Experiment gives Hg0.8Cd0.2Te (alloy, F-43m) a Young's modulus of 48.1 GPa (single crystal, (111) face, Bridgman-grown). At the PET-MAD-S 1.6+D3(BJ) (machine-learned potential) level, CdHg$_{4}$Te$_{5}$ in R3m shows a G$_{VRH}$ of 9.23 GPa, a modulus of elasticity (Hill average) of 25.75 GPa, an elastic stiffness constant C$_{11}$ of 58.67 GPa, an elastic stiffness constant C$_{12}$ of 33.98 GPa, an elastic stiffness constant C$_{13}$ of 29.83 GPa and an elastic stiffness constant C$_{33}$ of 62.67 GPa. According to PET-MAD-S 1.6 (machine-learned potential), TaNbRu2 in P4/mmm has a G$_{VRH}$ of 49.50 GPa, a modulus of elasticity (Hill average) of 136.9 GPa, an elastic stiffness constant C$_{11}$ of 318.0 GPa, an elastic stiffness constant C$_{12}$ of 125.3 GPa, an elastic stiffness constant C$_{13}$ of 150.6 GPa and an elastic stiffness constant C$_{33}$ of 262.3 GPa. At the EAM (force field) level, Ti$_{3}$Mo$_{4}$ in C2/m shows a G$_{VRH}$ of 79.40 GPa and a modulus of elasticity (Hill average) of 206.2 GPa. According to PET-OMat-S (machine-learned potential), Ga$_{3}$AlP$_{3}$Sb in Pmm2 has a G$_{VRH}$ of 40.56 GPa, a modulus of elasticity (Hill average) of 101.0 GPa and an ω$_{max}$(Γ) of the simulation cell of 408.9 cm⁻¹. At the EAM (force field) level, CoPt$_{2}$Ni$_{2}$ in Imm2 shows a G$_{VRH}$ of 54.78 GPa, a modulus of elasticity (Hill average) of 150.4 GPa, a Poisson's ratio (Hill) of 0.373, a longitudinal sound velocity v$_{l}$ (polycrystalline) of 4.222 km s⁻¹, a S-wave velocity of the polycrystalline material of 1.900 km s⁻¹ and a θ$_{D}$^el of 275.6 K. Experimentally, GaAs (F-43m) has a shear modulus of 46.6 GPa, a Young's modulus of 120 GPa (zincblende), a C11 of 118.8 GPa (zinc blende), a C12 of 53.8 GPa (zincblende, 300 K, recommended value), a C44 of 59.52 GPa (single crystal, 298 K) and a Poisson's ratio of 0.24. At the GGA-PBEsol level, zinc-blende GaAs in F-43m shows a G$_{VRH}$ of 42.90 GPa, a modulus of elasticity (Hill average) of 106.7 GPa, an elastic stiffness constant C$_{11}$ of 108.8 GPa, an elastic stiffness constant C$_{12}$ of 49.30 GPa, an elastic stiffness constant C$_{44}$ of 54.80 GPa and a Poisson's ratio (Hill) of 0.243. According to PET-OMat-S (machine-learned potential), Hg8SeSTe6 in Amm2, orthorhombic has a G$_{VRH}$ of 13.73 GPa, a modulus of elasticity (Hill average) of 36.64 GPa, an ω$_{max}$(Γ) of the simulation cell of 204.5 cm⁻¹, an alloy formation enthalpy from the I-42m parent compounds Hg$_{4}$STe$_{3}$ and Hg$_{4}$SeTe$_{3}$ of 0.627 meV/atom, a Poisson's ratio (Hill) of 0.334 and a longitudinal sound velocity v$_{l}$ (polycrystalline) of 2.727 km s⁻¹. According to GGA-PBE, MgHg4S5 in R3m has a G$_{VRH}$ of 16.00 GPa, a modulus of elasticity (Hill average) of 43.48 GPa, an elastic stiffness constant C$_{11}$ of 78.51 GPa, an elastic stiffness constant C$_{12}$ of 41.01 GPa, an elastic stiffness constant C$_{13}$ of 34.63 GPa and an elastic stiffness constant C$_{33}$ of 83.23 GPa. At the PET-OMat-S (machine-learned potential) level, Mg$_{5}$Cd$_{2}$Se$_{7}$ in Immm shows a G$_{VRH}$ of 36.76 GPa, a modulus of elasticity (Hill average) of 91.75 GPa, an ω$_{max}$(Γ) of the simulation cell of 271.5 cm⁻¹, a Poisson's ratio (Hill) of 0.248, a longitudinal sound velocity v$_{l}$ (polycrystalline) of 4.734 km s⁻¹ and a S-wave velocity of the polycrystalline material of 2.740 km s⁻¹. At the GFN1-xTB (tight binding) level, InGaN2 in P-4m2 shows a G$_{VRH}$ of 39.79 GPa, a modulus of elasticity (Hill average) of 103.6 GPa, an alloy formation enthalpy from the F-43m parent compounds InN and GaN of -63.44 meV/atom, a Poisson's ratio (Hill) of 0.303, a longitudinal sound velocity v$_{l}$ (polycrystalline) of 4.860 km s⁻¹ and a S-wave velocity of the polycrystalline material of 2.586 km s⁻¹. At the GFN1-xTB (tight binding) level, Ga$_{4}$AlP$_{4}$As in Cm shows a G$_{VRH}$ of 36.77 GPa, a modulus of elasticity (Hill average) of 93.25 GPa, a Poisson's ratio (Hill) of 0.268, an estimated Vickers hardness (empirical correlation) of 5.552 GPa, a longitudinal sound velocity v$_{l}$ (polycrystalline) of 5.572 km s⁻¹ and a S-wave velocity of the polycrystalline material of 3.137 km s⁻¹. According to r2SCAN+SOC, TiSiO4 in C2 has a G$_{VRH}$ of 16.12 GPa, a modulus of elasticity (Hill average) of 34.69 GPa, a Poisson's ratio (Hill) of 0.076, a longitudinal sound velocity v$_{l}$ (polycrystalline) of 3.984 km s⁻¹, a S-wave velocity of the polycrystalline material of 2.698 km s⁻¹ and a θ$_{D}$^el of 337.6 K. According to GFN1-xTB (tight binding), SnSi3GeC5 in C2221 has a G$_{VRH}$ of 115.5 GPa, a modulus of elasticity (Hill average) of 288.1 GPa, an ω$_{max}$(Γ) of the simulation cell of 807.7 cm⁻¹, an alloy formation enthalpy from the I-4m2 parent compounds SnSi$_{4}$C$_{5}$ and SnGe$_{4}$C$_{5}$ of -50.71 meV/atom, a Poisson's ratio (Hill) of 0.247 and an estimated Vickers hardness (empirical correlation) of 17.45 GPa. According to PET-OMat-S+D3(BJ) (machine-learned potential), In$_{4}$Ga$_{2}$TeSe$_{5}$ in Cm has a G$_{VRH}$ of 15.69 GPa, a modulus of elasticity (Hill average) of 39.52 GPa and a Poisson's ratio (Hill) of 0.259. According to GGA-PBEsol, MgZnIn$_{4}$O$_{8}$ in F-43m has a G$_{VRH}$ of 59.64 GPa, a modulus of elasticity (Hill average) of 157.4 GPa, an ω$_{max}$(Γ) of the simulation cell of 579.5 cm⁻¹, an alloy formation enthalpy from the Fd-3m parent compounds MgIn$_{2}$O$_{4}$ and ZnIn$_{2}$O$_{4}$ of -1.112 meV/atom, a Poisson's ratio (Hill) of 0.320 and a longitudinal sound velocity v$_{l}$ (polycrystalline) of 5.988 km s⁻¹. At the MACE-MPA-0 (machine-learned potential) level, PtPdGeSi in Pmc2$_{1}$ shows a G$_{VRH}$ of 49.95 GPa, a modulus of elasticity (Hill average) of 134.3 GPa, a Poisson's ratio (Hill) of 0.344, a longitudinal sound velocity v$_{l}$ (polycrystalline) of 4.459 km s⁻¹, a S-wave velocity of the polycrystalline material of 2.173 km s⁻¹ and a θ$_{D}$^el of 289.7 K.